First-principles data

Crystal  Space group  Case  experiment  Method  Volume [A^3/atom]
kotulskite (palladium monotelluride)  -  -  volume 21.17 Å³/atom (diffraction)  PET-OMAD-S (machine-learned potential)  21.1
trigonal MoWCSi  P3m1  -  -  PBEsol  12.3
hcp zinc  -  -  volume 15.21 Å³/atom (diffraction)  PBE  15.1
hexagonal NbVN2  P-6m2  -  -  PBEsol  9.4
marcasite-type iron diselenide  -  -2.4% biaxial strain in the (100) plane  unstrained FeSe2 (Pnnm): volume 16.51 Å³/atom (148 K, diffraction)  WC  15.5
GaScN2  P3m1  -  -  PET-MAD-S 1.6 (machine-learned potential)  12.9
beta-lithium nitride  P63/mmc  +3% uniaxial strain along [1-100]  unstrained Li3N (P6/mmm): volume 11.36 Å³/atom (diffraction)  PBE+D4  8.6
L12 Ir3V  -  -  volume 13.85 Å³/atom (diffraction)  PBEsol  13.7
B1 lithium bromide  -  -  volume 20.81 Å³/atom (diffraction)  PBEsol  19.8
tetragonal NbHfCN  I41md  -  -  PET-OMat-S (machine-learned potential)  11.7
tetragonal Al2PAs  I-42d  -  -  PBEsol  21.6
B1 lanthanum monotelluride  -  -  volume 32.91 Å³/atom (diffraction)  PET-OMAD-S (machine-learned potential)  32.6